First-principles data

Crystal & Space group & Method & Remark & Result & lab value \\
\hline
ZrTiCo2 & Fm-3m & r²SCAN & - & highest magnetic moment on any atom 1.47 μ_B; μ_0M_s 0.36 T; magnitude of the spin polarization at the Fermi level 54 % & - \\
Sr4Ni11O25 & P-1 & r2SCAN+rVV10 & the magnetic order is undecided & highest magnetic moment on any atom 1.53 μ_B; μ_0M_s 0.00 T; magnitude of the spin polarization at the Fermi level 0.0 %; energy of the lowest non-ferromagnetic order relative to the ferromagnetic state -1 meV per magnetic atom & - \\
FOTi & Pmmn, orthorhombic & r2SCAN+rVV10 & the magnetic order is undecided & highest magnetic moment on any atom 0.70 μ_B; μ_0M_s 0.00 T; energy of the lowest non-ferromagnetic order relative to the ferromagnetic state -0.9 meV per magnetic atom & - \\
MnWO4 & P2/c & r2SCAN+U & - & highest magnetic moment on any atom 4.18 μ_B; μ_0M_s 0.00 T; energy of the lowest non-ferromagnetic order relative to the ferromagnetic state -6 meV per magnetic atom & ordered moment = 4.6 μB (for Mn, at a low temperature, by neutron powder diffraction, on a polycrystal) \\
LaUO$_{4}$ (lanthanum uranium oxide) & I4$_{1}$/amd, tetragonal & r²SCAN & - & highest magnetic moment on any atom 0.97 μ_B; μ_0M_s 0.14 T; energy of the lowest non-ferromagnetic order relative to the ferromagnetic state 4 meV per magnetic atom & - \\
KFe$_{2}$Ni$_{4}$Se$_{2}$ (potassium iron nickel selenide) & P4/mmm, tetragonal & GGA-PBE & - & highest magnetic moment on any atom 2.95 μ_B; μ_0M_s 0.00 T; magnitude of the spin polarization at the Fermi level 0.0 %; energy of the lowest non-ferromagnetic order relative to the ferromagnetic state -1 meV per magnetic atom & - \\
K2NaMnF6 & I4/mmm & r²SCAN & the magnetic order is undecided & highest magnetic moment on any atom 3.24 μ_B; μ_0M_s 0.33 T; energy of the lowest non-ferromagnetic order relative to the ferromagnetic state 0.0 meV per magnetic atom & - \\
GdGa2 & P6/mmm & r²SCAN & - & highest magnetic moment on any atom 7.17 μ_B; μ_0M_s 0.00 T; magnitude of the spin polarization at the Fermi level 0.0 %; energy of the lowest non-ferromagnetic order relative to the ferromagnetic state -9 meV per magnetic atom & - \\
Ce-Ga compound Ce$_{3}$Ga & Pm$\bar{3}$m, cubic & GGA-PBE & - & highest magnetic moment on any atom 0.76 μ_B; μ_0M_s 0.31 T; magnitude of the spin polarization at the Fermi level 36 %; energy of the lowest non-ferromagnetic order relative to the ferromagnetic state 11 meV per magnetic atom & - \\
Co-Ni compound CoNi & P$\bar{6}$m2, hexagonal & r²SCAN & - & highest magnetic moment on any atom 1.98 μ_B; μ_0M_s 1.41 T; magnitude of the spin polarization at the Fermi level 71 %; energy of the lowest non-ferromagnetic order relative to the ferromagnetic state 110 meV per magnetic atom & Co0.5Ni0.5 (alloy, fcc, Fm-3m): saturation moment per atom = 1.173 μB (298 K); CoNi (Fm-3m): ordered moment = 1.8 μB (for Co, neutron diffraction) \\
Cs$_{2}$CoVCl$_{6}$ (cesium cobalt vanadium chloride) & Pmma, orthorhombic & r2SCAN+U+rVV10 & - & highest magnetic moment on any atom 2.67 μ_B; μ_0M_s 0.00 T; energy of the lowest non-ferromagnetic order relative to the ferromagnetic state -68 meV per magnetic atom & - \\
KCuCr$_{2}$O$_{8}$ (potassium copper chromium oxide) & C2/m, monoclinic & r2SCAN+U & the magnetic order is undecided & highest magnetic moment on any atom 1.01 μ_B; μ_0M_s 0.13 T; energy of the lowest non-ferromagnetic order relative to the ferromagnetic state -0.3 meV per magnetic atom & - \\
SrCo$_{2}$As$_{2}$ (strontium cobalt arsenide) & I4/mmm, tetragonal & r²SCAN & - & highest magnetic moment on any atom 1.08 μ_B; μ_0M_s 0.00 T; magnitude of the spin polarization at the Fermi level 0.0 %; energy of the lowest non-ferromagnetic order relative to the ferromagnetic state -3 meV per magnetic atom & - \\
MnPtAl & P63/mmc & r²SCAN & the magnetic order is undecided & highest magnetic moment on any atom 3.96 μ_B; μ_0M_s 1.04 T; magnitude of the spin polarization at the Fermi level 3 %; energy of the lowest non-ferromagnetic order relative to the ferromagnetic state 2 meV per magnetic atom & - \\
Na$_{2}$Fe$_{3}$O$_{6}$ (sodium iron oxide) & P$\bar{1}$, triclinic & r²SCAN & - & highest magnetic moment on any atom 3.83 μ_B; μ_0M_s 0.00 T; energy of the lowest non-ferromagnetic order relative to the ferromagnetic state -74 meV per magnetic atom & - \\
Li$_{4}$NiCr$_{3}$O$_{8}$ (lithium nickel chromium oxide) & C2/m, monoclinic & r²SCAN & the magnetic order is undecided & highest magnetic moment on any atom 2.36 μ_B; μ_0M_s 0.34 T; magnitude of the spin polarization at the Fermi level 100 %; energy of the lowest non-ferromagnetic order relative to the ferromagnetic state -30 meV per magnetic atom & - \\
Ca$_{3}$Cl$_{2}$Fe$_{2}$O$_{5}$ & Cmme, orthorhombic & r2SCAN+U & - & highest magnetic moment on any atom 3.76 μ_B; μ_0M_s 0.00 T; energy of the lowest non-ferromagnetic order relative to the ferromagnetic state -299 meV per magnetic atom & - \\
CFe$_{2}$O$_{9}$Sr$_{4}$ & Fmm2, orthorhombic & r2SCAN+U & - & highest magnetic moment on any atom 3.77 μ_B; μ_0M_s 0.00 T; energy of the lowest non-ferromagnetic order relative to the ferromagnetic state -202 meV per magnetic atom & - \\
Sr$_{2}$CuFeO$_{6}$ (strontium copper iron oxide) & Fm$\bar{3}$m, cubic & r2SCAN+rVV10 & - & highest magnetic moment on any atom 2.56 μ_B; μ_0M_s 0.00 T; magnitude of the spin polarization at the Fermi level 0.0 %; energy of the lowest non-ferromagnetic order relative to the ferromagnetic state -4.6 meV per magnetic atom & - \\
CsMn$_{3}$O$_{4}$ (cesium manganese oxide) & P$\bar{6}$2c, hexagonal & r2SCAN+U & - & highest magnetic moment on any atom 3.83 μ_B; μ_0M_s 0.32 T; magnitude of the spin polarization at the Fermi level 100 %; energy of the lowest non-ferromagnetic order relative to the ferromagnetic state -36 meV per magnetic atom & - \\
double perovskite CrFeLa$_{2}$O$_{6}$ & P2$_{1}$/c, monoclinic & r2SCAN+rVV10 & - & highest magnetic moment on any atom 3.85 μ_B; μ_0M_s 0.20 T; energy of the lowest non-ferromagnetic order relative to the ferromagnetic state -66 meV per magnetic atom & - \\
Mn$_{15}$CrO$_{24}$ (manganese chromium oxide) & R$\bar{3}$, rhombohedral & r2SCAN+U & - & highest magnetic moment on any atom 3.42 μ_B; energy of the lowest non-ferromagnetic order relative to the ferromagnetic state 6.4 meV per magnetic atom & - \\
CaEu3N2Br2 & Cm & r²SCAN & - & highest magnetic moment on any atom 6.68 μ_B; μ_0M_s 1.39 T; magnitude of the spin polarization at the Fermi level 100 %; energy of the lowest non-ferromagnetic order relative to the ferromagnetic state 2 meV per magnetic atom & - \\
Ce$_{3}$U$_{2}$O$_{10}$ (cerium uranium oxide) & R$\bar{3}$m, rhombohedral & r2SCAN+U & the magnetic order is undecided & highest magnetic moment on any atom 1.45 μ_B; μ_0M_s 0.23 T; magnitude of the spin polarization at the Fermi level 100 %; energy of the lowest non-ferromagnetic order relative to the ferromagnetic state 0.0 meV per magnetic atom & - \\